Computed values

formula, symmetry, system, theory, remark, result, experiment
high-pressure clinoenstatite (magnesium metasilicate), -, under 4 GPa, hybrid DFT (HSE06), -, calculated minimum vertical band gap 6.954 eV, "MgSiO3 (enstatite, Pbca) at ambient pressure: band gap 8.8 eV (300 K, normal-incidence specular reflectance)"
CSi3, "P3m1, trigonal", -, GAM, -, electronic density of states near the Fermi level (within about 0.2 eV) 0.161 states/eV per atom; mean Fermi velocity ⟨vF⟩ 4.505 10⁵ m/s; isotropically averaged Drude plasma energy 2.424 eV; basal-plane Drude plasma energy ħω_p 2.671 eV; Drude plasma energy ħω_p along the c axis 1.832 eV; directionally averaged resistivity–mean free path product 40.08 10⁻¹⁶ Ω m², -
BaBiNa, "F-43m, cubic", -, DFT (PBEsol), -, modulus of rigidity (Hill average) 9.06 GPa; E_Hill 23.85 GPa; elastic stiffness constant C11 37.51 GPa; elastic stiffness constant C12 13.82 GPa; elastic stiffness constant C44 7.56 GPa, -
orthorhombic tungsten trioxide, "Pbcn, orthorhombic", uniaxial [100] strain of -0.5%, DFT (LDA), -, calculated minimum vertical band gap 1.363 eV, "unstrained WO3 (P21/c): smallest direct gap 3.5 eV (direct optical gap, photoelectrochemical)"
Rb4SeTe, "R-3m, rhombohedral", -, r²SCAN+D4, -, cell volume per atom 47.2 A^3/atom, -
PtSr2Zn3, "R-3m, rhombohedral", -, MACE-MPA-0 (machine-learned potential), -, bulk modulus B 52 GPa, -
C15 NbCr2, Fd-3m, +0.5% biaxial strain in the (001) plane, HISS, -, lowest zone-center optical phonon frequency (negative if imaginary) 203.7 cm^-1, -
ditungsten nitride, "Pnnm, orthorhombic", -, DFT (r2SCAN), -, electronic density of states near the Fermi level (within about 0.2 eV) 0.533 states/eV per atom; isotropically averaged Drude plasma energy 5.682 eV; directionally averaged resistivity–mean free path product 8.717 10⁻¹⁶ Ω m², -
Cr2InB2, Cmmm, -, hybrid DFT (HSE06), -, formation energy per atom 0.28 eV per atom, -
PdPtRuV, "Pmmm, orthorhombic", -, PET-MAD-S 1.6 (machine-learned potential), -, cell volume per atom 14.0 A^3/atom, -
cubic silicon nitride, -, uniaxial [001] strain of +0.8%, hybrid DFT (HSE06), -, calculated band gap 4.70 eV, "unstrained Si3N4 (cubic spinel, Fd-3m): band gap 4.8 eV (powder, soft X-ray absorption and emission spectroscopy)"
AgCaSb, "F-43m, cubic", -, vdW-DF-cx, doubtful: the gap is so narrow that the bands may be inverted, hole effective mass mh* harmonically averaged over directions 0.051 m_0, "AgCaSb (Pnma): hole mass 0.5 m_e (polycrystal, 323 K, Seebeck and Hall data)"
Lu2RuAgC, P4/mmm, -, LAK, -, cell volume per atom 18.7 A^3/atom, -
orthorhombic silicon disulfide, -, -, PET-OMAD-S+D3(BJ) (machine-learned potential), without LO-TO splitting, maximum zone-center phonon frequency (no LO-TO splitting) 615 cm^-1, "highest zone-centre phonon 630 cm⁻¹ (bulk chain structure of edge-sharing tetrahedra, Raman)"
RhRuZr2, "Fm-3m, cubic", -, SG4, -, formation energy per atom -0.67 eV per atom, -
MgLaGa2, P4/mmm, -, hybrid DFT (HSE06), without LO-TO splitting, maximum zone-center phonon frequency (no LO-TO splitting) 221 cm^-1, -